Simulation summary

DFT (LDA) predicts that BaBiO₂Br (space group No. 107) has an average ε_∞ of 5.112, a direction-averaged n(0) of 2.261 and a Δn (n_e − n_o) of -0.250.

r²SCAN+D4 predicts that CuInSe₂ (space group No. 121) has an average ε_∞ of 6.856 and a direction-averaged n(0) of 2.619. When CuInSe2 (I-42d) is measured, the electronic permittivity is 8.1 (high frequency). When CuInSe2 (chalcopyrite, I-42d) is measured, the refractive index is 2.7.

DFT-PBEsol gives BaYAgSTeSe (space group No. 36) an average ε_∞ of 8.204 and a direction-averaged n(0) of 2.864.

DFT (r2SCAN) predicts that Sc₄GeO₈ (space group No. 12) has an average ε_∞ of 4.080 and a direction-averaged n(0) of 2.020.

DFT-PBEsol predicts that RbAuH₂I₄ (space group No. 23) (constrained to the RbAgH₂I₄ lattice) has an average ε_∞ of 4.678 and a direction-averaged n(0) of 2.163.

DFT (r2SCAN) gives rhombohedral BaTiO₃ an average ε_∞ of 5.254, a direction-averaged n(0) of 2.292 and a Δn (n_e − n_o) of -0.109. In the lab, BaTiO3 (P4mm) shows a size of the birefringence of 0.07 (single crystal). In the lab, BaTiO3 (perovskite) shows a refractive index of 2.4 (single crystal, n0). In the lab, BaTiO3 (tetragonal perovskite, P4mm) shows an electronic permittivity of 5.3 (single crystal, ellipsometry).

DFT-PBEsol gives Cs₂SnCl₂I₂ (space group No. 139) (remark: doubtful) an average ε_∞ of 4.870 and a direction-averaged n(0) of 2.207.

DFT-PBEsol predicts that Sn₂Ta₃SbO₁₂ (space group No. 1) has an average ε_∞ of 5.923 and a direction-averaged n(0) of 2.434.

DFT-PBEsol predicts that Ca₄BiTe₂Cl (space group No. 139) (remark: doubtful) has an average ε_∞ of 7.552 and a direction-averaged n(0) of 2.748.

DFT-PBEsol gives ordered MgTe₀.₂₅S₀.₇₅ (space group No. 8) an average ε_∞ of 4.624 and a direction-averaged n(0) of 2.150.

r²SCAN+D3(BJ)-ATM predicts that K₄PdPtS₄ (space group No. 8) has an average ε_∞ of 4.955 and a direction-averaged n(0) of 2.226.

DFT (LDA) predicts that Li₂MgCl₂Br₂ (space group No. 65) has an average ε_∞ of 3.201 and a direction-averaged n(0) of 1.789.

DFT-PBEsol gives LuSc3N4 (space group P-6m2) (remark: doubtful) an average ε_∞ of 8.614, a κ_l,avg (300 K) of 29.60 W m-1 K-1, a lattice thermal conductivity perpendicular to the c axis at room temperature of 27.64 W m-1 K-1, a c-axis lattice thermal conductivity at room temperature of 33.52 W m-1 K-1, a mean κ_lat of the monoisotopic crystal at room temperature of 29.61 W m-1 K-1 and a direction-averaged n(0) of 2.935.

DFT-PBEsol gives RbBaSrO6Cl (space group R3m) (remark: doubtful) an average ε_∞ of 3.610 and a direction-averaged n(0) of 1.900.

r²SCAN+D3(BJ)-ATM gives ordered Cs₀.₂₅Rb₀.₇₅Sr₀.₅Ca₀.₅As (space group No. 42) (P = 1.5 GPa) an average ε_∞ of 5.320 and a direction-averaged n(0) of 2.306.

r²SCAN+D3(BJ) gives Cs₆OSe₂ (space group No. 164) an average ε_∞ of 4.002, a direction-averaged n(0) of 2.000 and a Δn (n_e − n_o) of 0.015.